DFT (r2SCAN) predicts that BSe2 (boron diselenide) (space group Pnma) has a volume of 28 Å³ per atom.
r²SCAN+U+rVV10 gives Cu2O3 (copper sesquioxide) (space group R-3c) a largest atomic moment of 0.89 μB, a magnetisation of 0.00 T and a lead of parallel spins over the best other order of -104 meV per magnetic atom.
PBEsol+DMFT at 600 K, paramagnetic gives MnP2O7 (space group Pa-3) (double counting: following, bands: pbesol, kelvin: 600) a paramagnet's largest lasting local moment along one axis by DMFT of 2.93 μB and a largest instantaneous local moment along one axis by DMFT of 3.12 μB.
a learned potential, harmonic, on a structure that the potential relaxed and DFT didn't gives TeO2 (tellurium(IV) oxide) (space group P21/c) a lowest optical phonon at Γ (negative if imaginary) by a learned potential of 58 cm⁻¹, a highest phonon at Γ without the LO shift by a learned potential of 755 cm⁻¹, a lowest phonon among the waves that double the cell (negative if imaginary) by a learned potential of 25 cm⁻¹, a top of the phonon spectrum by a learned potential of 827 cm⁻¹, a mean phonon frequency by a learned potential of 340 cm⁻¹ and a ratio of the lowest phonon gap's upper edge to its lower (1 if there is no gap) by a learned potential of 1.15. As measured, TeO2 (P41212) has a highest zone-centre phonon of 786 cm⁻¹ (at 85 K, by Raman scattering, on a single crystal).
r²SCAN+rVV10 gives BiLiS2 (space group Pnnm) a net magnetic moment of 0.0 μB per atom.
a second structure type predicts that InZnSc (space group F-43m) (type: ZrBeSi) has a change of volume to the ZrBeSi-type form of -6.9 % and a computed change of the functional's gap to the ZrBeSi-type form of 0.00 eV.
DFT (r2SCAN) predicts that CuSrLiO2 (space group C2/c) (ISPIN = 1) has a formation energy of -1.9 eV per atom.
r²SCAN+U+rVV10 gives K2VO(SeO4)2 (space group Cc) a formation energy of -1.6 eV per atom.